DFT results

| Formula | Space group | System | expt. | Functional | Remark | Result |
|---|---|---|---|---|---|---|
| C₁₀H₆Te₂ | P-1 | at 0.5 gigapascals | - | r²SCAN+D3(BJ) | - | m_e* 1.52 m_e |
| 1T-TiS2 | P-3m1 | -2% uniaxial strain along [0001] | unstrained TiS2 (P-3m1): volume = 19.14 Å³/atom (diffraction) | r²SCAN+D3(BJ) | - | V/N 19 Å3/atom |
| anti-ReO3 Cu₃N | - | - | - | PBEsol | - | aggregate compressional wave velocity V_P 5.455 km/s; S-wave velocity of the polycrystalline material 2.575 km/s; Debye temperature from elastic wave velocities 363.7 K |
| HgCoS2 | R-3m | - | - | MACE-MPA-0 (machine-learned potential) | doubtful: it relaxed to a cell whose proportions differ from the given one's by over 8% | V/N 20 Å3/atom |
| MgMn7S4Se4 | P3m1 | on the lattice of MgZn7S4Se4 | - | HSE06 | - | highest spin magnetic moment among all atomic sites 4.511 Bohr magnetons |
| Au₈Ba₂Bi₃Sb | Pm | - | - | PBEsol | - | V/N 24 Å3/atom |
| Ga₆P₂AsSb₃ | P3m1 | - | - | PBEsol | - | V/N 25 Å3/atom |
| LaTlS₂ | R-3m | at the lattice parameters of LaTlSe₂ | - | PBEsol | - | harmonic mean of the directional hole effective masses 0.467 m_e; G_VRH 18.01 GPa; Young's modulus (Voigt–Reuss–Hill average) 44.67 GPa; elastic stiffness c11 63.47 GPa; elastic stiffness c12 17.30 GPa |
| Li₃Ge | Fm-3m | - | - | WC | - | V/N 15 Å3/atom |
| C6H12AgN2O8 | P-1 | at 4 GPa | - | r²SCAN+SOC | doubtful: the average over energy may be far from the value at the Fermi level itself, and can even change the other way | mean density of states in a window of roughly ±0.4 eV centred on E_F 0.097 states/eV per atom |
| ordered Ge₀.₁₂₅Si₀.₈₇₅ | Cm | (010)-plane biaxial strain: +0.8% | - | r2SCAN | - | longest Ge bond length in the first coordination shell 2.415 Å; lattice strain perpendicular to the (010) planes -0.354 % |
| Cd₂AuZn₃ | R-3m | (0001)-plane biaxial strain: +1% | - | r2SCAN | - | V/N 17 Å3/atom |
| PbSnHgSe₃ | P2₁/m | - | - | r2SCAN | - | E_form -0.4 eV per atom |
| MgCdS2 | P3m1 | - | - | HSE06 | - | calculated E_g (direct) 3.035 eV; harmonic mean of the directional hole effective masses 0.578 m_e |
| Li₂Bi₂O₂SSe | P4mm | - | - | rev-vdW-DF2 | - | m_e* 0.27 m_e |
| FeNi₃S₄ | P-43m | (001)-plane biaxial strain: +2% | - | LDA | - | net magnetic moment μ 0.1 μ_B/atom |
| Mn₂Fe₃Ni₅ | P4/mmm | - | - | AM05 | doubtful: it includes the strain energy of another functional's geometry | E_form 0.0 eV per atom |
| C₁₂H₁₄N₄O₂ | P2₁/c | at 6 gigapascals | - | rVV10 | doubtful | harmonic mean of the directional hole effective masses 6.209 m_e |
| Lu₂Cu₂SrPbS₆ | Amm2 | - | - | r2SCAN | - | E_form -1.6 eV per atom |
| Nb2Co | I4/mcm | - | - | r2SCAN | - | mean density of states in a window of roughly ±0.2 eV centred on E_F 0.853 states/eV per atom |
| C₆HBr₂N₃O₆ | C2 | at 1.5 gigapascals | - | HSE06+D3(BJ) | without LO-TO splitting | ω_max(Γ) 3259 cm-1 |
| SrCu₂O₄ | I4₁/a | - | - | PBEsol | - | E_form -1.4 eV per atom |
| La₃Mg₄Lu | P4/mmm | +2.25% biaxial strain parallel to (001), zero out-of-plane strain | - | HSE06 | - | calculated E_gap 0.0 eV |
| KSbF₆ | Fm-3m | +1.5% uniaxial strain parallel to [001] | - | r2SCAN | - | V/N 23 Å3/atom |